DFT results

DFT-HSE06 run on In7OsV8O32 (C2/m) finished: calculated band-gap energy = 1.49 eV
DFT-r2SCAN run on Pd2Te (Pnma) finished: calculated band-gap energy = 0.00 eV
DFT-HSE06 run on TiHfN2 (R-3m) finished: calculated band-gap energy = 0.00 eV
DFT-HSE06 run on Al4GaSb5 (Imm2) finished: calculated band-gap energy = 1.60 eV [experimental value: Al0.8Ga0.2Sb (alloy, F-43m): band gap 1.49 eV (300 K, cast ingot, p-type 8.6e17 to 2.8e18 cm-3, optical)]
r2SCAN+rVV10 run on WHf7N8 (Fm-3m) finished: calculated band-gap energy = 0.00 eV
HSEsol run on Sn8AgTl7P8S32 (P1) finished: calculated band-gap energy = 2.21 eV
DFT-r2SCAN run on PbSrO2 (P2_1/m) finished: calculated band-gap energy = 2.59 eV
DFT-HSE06 run on In3AsSe3 (Cm) finished: calculated band-gap energy = 0.90 eV
r2SCAN+rVV10 run on Zn4CdTe4S (I-4) finished: calculated band-gap energy = 1.69 eV
r2SCAN+rVV10 run on Ag2SiF6 (C2/m) finished: calculated band-gap energy = 2.90 eV
DFT-r2SCAN run on AlAu3Pd4 (I4/mmm) finished: calculated band-gap energy = 0.00 eV
DFT-r2SCAN run on Cu4LaBa2O8 (Cmmm) finished: calculated band-gap energy = 0.00 eV
DFT-HSE06 run on K2MnSe2 (Ibam) finished: calculated band-gap energy = 3.18 eV
DFT-HSE06 run on MgBa2N2 (I4/mmm) finished: calculated band-gap energy = 0.53 eV
DFT-HSE06 run on α-Zr2N2S finished: calculated band-gap energy = 1.43 eV [experimental value: Zr2N2S (P63/mmc): optical gap 2.9 eV (film, nanostructure, 99 nm, ellipsometry)]
DFT-HSE06 run on Cs24Cr7O28Se (P1) finished: calculated band-gap energy = 2.51 eV
DFT-r2SCAN run on Cd4PdSr (Cmcm) finished: calculated band-gap energy = 0.00 eV
DFT-HSE06 run on ReB26N27 (Cm) finished: calculated band-gap energy = 1.79 eV
DFT-HSE06 run on CdCa2Se3 (P3m1) finished: calculated band-gap energy = 2.44 eV
DFT-r2SCAN run on Y4As3Se (I4/mmm) finished: calculated band-gap energy = 0.00 eV
DFT-r2SCAN run on Nb31TaMg16O96 (P1) finished: calculated band-gap energy = 4.12 eV
DFT-HSE06 run on WLiO3 (R3c) finished: calculated band-gap energy = 0.00 eV
r2SCAN0 run on OsY8Si7O28 (Cm) finished: calculated band-gap energy = 4.04 eV
DFT-HSE06 run on Lu8Y7AlO32 (Cm) finished: calculated band-gap energy = 5.40 eV
r2SCAN+rVV10 run on β-Li3AsO4 finished: calculated band-gap energy = 5.22 eV
DFT-r2SCAN run on Al2Mn2B (Cmcm) finished: calculated band-gap energy = 0.00 eV
DFT-HSE06 run on Mg2Ga2Se2S3 (P-3m1) finished: calculated band-gap energy = 2.52 eV
DFT-HSE06 run on LiTaO2 (P63/mmc) finished: calculated band-gap energy = 2.68 eV
DFT-HSE06 run on WTi3Bi6O18 (P1) finished: calculated band-gap energy = 3.55 eV
DFT-HSE06 run on NbInO3 (P1) finished: calculated band-gap energy = 1.13 eV
DFT-HSE06 run on Mg6CdHfB6O18 (R-3) finished: calculated band-gap energy = 5.49 eV
DFT-HSE06 run on La4O4Se3 (Amm2) finished: calculated band-gap energy = 1.98 eV [experimental value: optical gap 1.9 eV (roughly, at an unstated temperature, by diffuse reflectance)]